Computed values

- triclinic NbSe2Cl2 [P-1], two-dimensional structure, 1 layer: HSE12s computed band gap E_g 2.14 eV
- hexagonal Sc3NiAl3Si2 [P-62m], (10-10) surface, 5.7 Å film: HISS computed band gap E_g 0.00 eV
- orthorhombic Pb3S2Se [Immm], (100) surface, 8.4 Å film: HSE06 computed band gap E_g 1.89 eV
- In3Al2PAs4 [Imm2], (100) surface, 6.2 Å film: r²SCAN+D3(BJ) computed band gap E_g 0.56 eV
- tetragonal LaGa6 [P4/nbm], (101) surface, 11.8 Å film: HSE12s computed band gap E_g 0.00 eV
- Au2InSn [Pmmn], (100) surface, 8.5 Å film: HSEsol computed band gap E_g 0.00 eV
- monoclinic NbW6Al [C2/m]: HSE06 computed band gap E_g 0.00 eV
- trigonal MgHf2Ni4Al [P-3m1], (10-10) surface, 10.7 Å film: HSE06 computed band gap E_g 0.00 eV
- orthorhombic Nb2VRu6Zn3 [Immm]: r²SCAN-L computed band gap E_g 0.00 eV
- Au2Zn2Al [Cmc21], (110) surface, 12.5 Å film: HSE12 computed band gap E_g 0.00 eV
- monoclinic MnAu6CdAg [Cm]: PBEsol+DMFT computed band gap E_g 0.00 eV
- hexagonal Zr2Ga [P63/mmc], (10-10) surface, 12.5 Å film: HSE06 computed band gap E_g 0.00 eV; vs measured: bulk Zr2Ga (C16, I4/mcm): band gap = 0 eV (a metal, no gap)
- tetragonal Zn2CuGaS4 [I-42m]: HSE12s computed band gap E_g 2.86 eV
- rhombohedral Pb4SnSSe4 [R3m], (11-20) surface, 4.3 Å film: r2SCAN computed band gap E_g 1.67 eV
- tetragonal YFe2Ge2 [I4/mmm], (100) surface, 7.9 Å film: HISS computed band gap E_g 0.00 eV; vs measured: bulk YFe2Ge2 (I4/mmm): band gap = 0 eV (a metal, no gap)
- tetragonal Ti2Mo2N3 [I4/mmm], (100) surface, 6.3 Å film: r2SCAN computed band gap E_g 0.00 eV
- CaInN [P4/nmm]: r²SCAN+D3(BJ) computed band gap E_g 0.00 eV
- tetragonal VWSn [I4/mmm], (101) surface, 12.5 Å film: r²SCAN+SOC computed band gap E_g 0.00 eV
- CaNiAl, slab model of the (010) surface, about 8 Å thick (on the ordered crystal's own axes), with Pd for the outermost Ni: HSE06 computed band gap E_g 0.00 eV
- HfZrV2Se8 [C2/m]: HSE12s computed band gap E_g 0.00 eV
- monoclinic Sn4GeSe10 [C2/m], two-dimensional structure, 1 layer: HSE06+D3 computed band gap E_g 1.26 eV
- tetragonal Y2ZrAs3 [I4/mmm]: HSEsol computed band gap E_g 0.00 eV
- trigonal IrPt2 [P-3m1], (10-10) surface, 16.7 Å film: HSE06 computed band gap E_g 0.00 eV
- monoclinic Sn2Ge3Se4Te [Cm], (010) surface, 6.1 Å film: HSE06 computed band gap E_g 1.00 eV